DFT results

Mg₃GaSn₄ (space group No. 47) by DFT-r2SCAN => cell length a 4.311 Å, lattice constant b 4.500 Å, c-axis lattice parameter 9.572 Å, theoretical density 5.522 g/cc, mean distance to the closest neighbouring atom 3.117 Å, minimum first-shell coordination distance d_min of Ga 3.116 Å
Zr₅SnN₈ (space group No. 216) by DFT-PBEsol => wavenumber of the lowest-lying optical phonon at the Brillouin zone centre (negative if imaginary) 82.57 1/cm, birefringence Δn (ne − no) 0.000
Au7Al3 (space group C2/m), on the lattice of Pd7Al3 by DFT-r2SCAN => electronic density of states near the Fermi level (within about 0.2 eV) 0.217 states/eV per atom
C₅H₃I₂N (space group No. 42) by HSE06+D3 => volume per atom 17 Å^3/atom [measured: volume = 16.30 Å³/atom (148 K, diffraction)]
LuOH (space group No. 216) by PBEsol+U+SOC => CBM effective mass 0.56 m_e
CsSnBiBr₆ (space group No. 149) by DFT-r2SCAN => CBM effective mass 0.72 m_e
CaCoIn (space group No. 62), at the lattice parameters of CaRhIn by DFT-r2SCAN => total magnetic moment per atom 0.6 μB/atom
ZrTaMo₂S₈ (space group No. 25) by DFT-HSE06 => electronic density of states near the Fermi level (within about 0.4 eV) 0.270 states/eV per atom
Co₄NiAl₃ (space group No. 99) by DFT-PBEsol => cell length a 2.912 Å, c-axis lattice parameter 10.93 Å, theoretical density 6.726 g/cc, mean distance to the closest neighbouring atom 2.392 Å
CCl₃F₃Sn (space group No. 12) by HSE06+D3 => theoretical bandgap 5.5 eV
Li₂HgSiS₃Se (space group No. 8) by DFT-PBEsol => formation energy from the elements -0.8 eV/atom
Co3Pt2 (space group P-3m1), +1.5% biaxial strain in the (0001) plane by DFT-PBEsol => volume per atom 13 Å^3/atom
Ga₅In₂P₄Sb₃ (space group No. 160) by MACE-MPA-0 (machine-learned potential) => elastic constant C44 18.86 GPa, VRH Poisson's ratio 0.319, estimated Vickers hardness (empirical correlation) 3.204 GPa, longitudinal sound velocity vl (polycrystalline) 4.061 km s⁻¹, isotropic aggregate VS 2.092 km s⁻¹, elastic Debye temperature θD 235.1 K
YGa₃ (space group No. 221), (001) biaxial strain, ε∥ = -3%, ε⊥ = 0 by PET-MAD-S 1.6 (machine-learned potential) (remark: without LO-TO splitting) => highest optical phonon frequency at Γ 220 1/cm
Ag₂Ta₂Se₅S (space group No. 8) by MS-B86bl => electronic density of states near the Fermi level (within about 0.2 eV) 0.043 states/eV per atom
Ta₇Mo (space group No. 166), uniaxially strained by +3.6% along [11̄00] by PET-OMat-S (machine-learned potential) => volume per atom 18 Å^3/atom
Li₃AgCl₄ (space group No. 160) by DD-r²SCANH => theoretical Eg (direct) 5.993 eV
CaYCo₂Ga (space group No. 44) by DFT-r2SCAN => electronic density of states near the Fermi level (within about 0.2 eV) 0.758 states/eV per atom, G_VRH 35.22 GPa, VRH-averaged elastic modulus E 92.95 GPa, VRH Poisson's ratio 0.319, longitudinal sound velocity vl (polycrystalline) 4.807 km s⁻¹, isotropic aggregate VS 2.476 km s⁻¹
Sn₂GeSeTe₂ (space group No. 156), (0001) in-plane biaxial strain of -3% by DFT-r2SCAN => lattice strain Δd/d0 of the (0001) planes 4.618 %
Ni₃Cu₇ (space group No. 12), (010) in-plane biaxial strain of +1% by EAM (force field) => total energy per atom referenced to zero strain 0.997 meV atom⁻¹, average of the two in-plane principal stresses (tension taken as positive) 1.318 GPa
Sc₆FeAl₂ (space group No. 189) by DFT-r2SCAN => formation energy from the elements -0.2 eV/atom
Co4PdFe (space group Pmm2) by DFT-PBEsol => total magnetic moment per atom 1.6 μB/atom
WRu4Al3 (space group Cmmm) by DFT-r2SCAN => electronic density of states near the Fermi level (within about 0.4 eV) 0.273 states/eV per atom
TiReSe₄, isolated sheet by rev-vdW-DF2 => electronic density of states near the Fermi level (within about 0.2 eV) 0.408 states/eV per atom